Calculated properties

| compound | symmetry | system | functional | remark | result | experiment |
|---|---|---|---|---|---|---|
| AuBiOTe | Cmme | at 1.5 GPa | r2SCAN+D4 | - | calculated smallest direct gap 0.370 eV | - |
| GeSi3Sn2 | I-4m2 | (001) plane strained biaxially by +3% | DFT-HSE06 | - | calculated smallest direct gap 0.410 eV | - |
| PRuSe | P21/c | cell parameters taken from RuAsSe | SCAN | - | calculated smallest direct gap 0.882 eV | - |
| Li2O4RbV | I-42m | cell parameters taken from KLi2VO4 | HSE12+SOC | - | calculated smallest direct gap 6.020 eV | - |
| Cu2ZnSnS4 | P-42m | -1.2% biaxial strain in the (001) plane | HSEsol | - | calculated smallest direct gap 1.206 eV; energy relative to the unstrained cell 1.903 meV/atom; mean in-plane stress, positive in tension -1.163 GPa | - |
| 8H-ZnS | P63mc | -1.2% biaxial strain in the (10-10) plane | HISS | - | calculated smallest direct gap 3.982 eV; energy relative to the unstrained cell 2.629 meV/atom; mean in-plane stress, positive in tension -1.804 GPa | unstrained ZnS (8H, P63mc): band gap = 3.83 eV |
| ordered Mg0.25Zn0.75O | Cmmm | uniaxial [100] strain of -1.2% | RS-DDH | - | calculated smallest direct gap 3.559 eV | Mg0.25Zn0.75O (alloy, P63mc): band gap = 3.83 eV (film, optical absorption) |
| ordered Ga0.25Al0.75N | Amm2 | (001) plane strained biaxially by -1.5% | WC | - | calculated smallest direct gap 3.286 eV | Ga0.25Al0.75N (alloy, wurtzite, P63mc): band gap = 5.25 eV (film, 300 K, deep-UV photoluminescence) |
| wurtzite CdTe | P63mc | at 8 GPa | HSEsol | - | calculated smallest direct gap 2.006 eV | CdTe (P63mc): band gap = 1.47 eV (film, UV-Vis absorption) |
| SO2 | P212121 | +3% shear strain between [001] and [010] | TPSSh | - | calculated smallest direct gap 4.253 eV | - |
| MgTe | P42/mnm | at 0.5 GPa | GW (G₀W₀@r2SCAN) | - | calculated smallest direct gap 4.109 eV | MgTe (F-43m) at ambient pressure: band gap = 3.67 eV (2 K) |
| ordered GaP0.8Sb0.2 | Imm2 | (100) plane strained biaxially by +0.5% | DD-r2SCANH | - | calculated smallest direct gap 1.489 eV | - |
| ordered AlP0.75As0.25 | P-4m2 | - | LDA (VWN) | - | calculated smallest direct gap 1.383 eV | - |
| As2B3InSb2 | R3m | - | HISS | doubtful | calculated smallest direct gap 0.540 eV | - |
| O2S2Sb4SeTe | Cm | under uniaxial strain of +2% in the [010] direction, other dimensions fixed | GW (G₀W₀@r2SCAN) | - | calculated smallest direct gap 1.445 eV | - |
| LiZnSBr | P3m1 | on the lattice of LiCdSBr | DFT-HSE06 | - | calculated smallest direct gap 2.775 eV | - |
| NaRbS | P4/nmm | uniaxial [001] strain of +1% | DFT-r2SCAN | - | calculated smallest direct gap 3.010 eV | - |
| Ge4SSe4Sn | R3m | - | DFT-HSE06 | - | calculated smallest direct gap 0.656 eV; hole mass (harmonic mean over directions) 0.296 m_e | - |
| BaN2Ti | P4/nmm | cell parameters taken from BaHfN2 | DFT-PBEsol | - | calculated smallest direct gap 0.887 eV | - |
| Al3As3GaP | Cm | - | LAK | - | calculated smallest direct gap 2.410 eV | - |
| O6Ti2Zr | Cm | at 7.5 GPa | DD-RSH-CAM | - | calculated smallest direct gap 6.007 eV | - |
| AgAu3Li4Se4 | C2/m | cell parameters taken from Li4AgAu3S4 | DFT-HSE06 | - | calculated smallest direct gap 1.922 eV | - |
| CdCu2SeSiTe3 | Cm | under uniaxial strain of -3% in the [100] direction, other dimensions fixed | DFT-HSE06 | - | calculated smallest direct gap 1.340 eV; energy relative to the unstrained cell 7.079 meV/atom; uniaxial stress, positive in tension -2.885 GPa | - |
| AlInAsSb | R3m | - | DFT-HSE06 | - | calculated smallest direct gap 0.737 eV | - |
| Ga2Mg3O6 | R3m | cell parameters taken from Mg3In2O6 | DFT (LDA) | - | calculated smallest direct gap 1.604 eV | - |
| CdMgTe4Zn2 | I-42m | - | DFT-HSE06 | - | calculated smallest direct gap 2.177 eV | - |
| GaIn2P3 | R3 | - | SCAN | - | calculated smallest direct gap 1.004 eV | - |
| K5H4Br | Immm | - | r2SCANh | - | calculated smallest direct gap 4.685 eV | - |
| BaO6Se2Sr | R-3 | uniaxial [1-100] strain of +1% | r2SCANh | - | calculated smallest direct gap 5.786 eV | - |
| ordered Ba0.75Ca0.25Se | P4/mmm | uniaxial [110] strain of -1.5% | DFT-r2SCAN | - | calculated smallest direct gap 2.251 eV | - |
| HgS6Te2Zn7 | P3m1 | (0001) plane strained biaxially by +2% | DFT-HSE06 | - | calculated smallest direct gap 1.046 eV | - |
| HSn | R-3m | - | CAM-B3LYP | doubtful | calculated smallest direct gap 2.710 eV | - |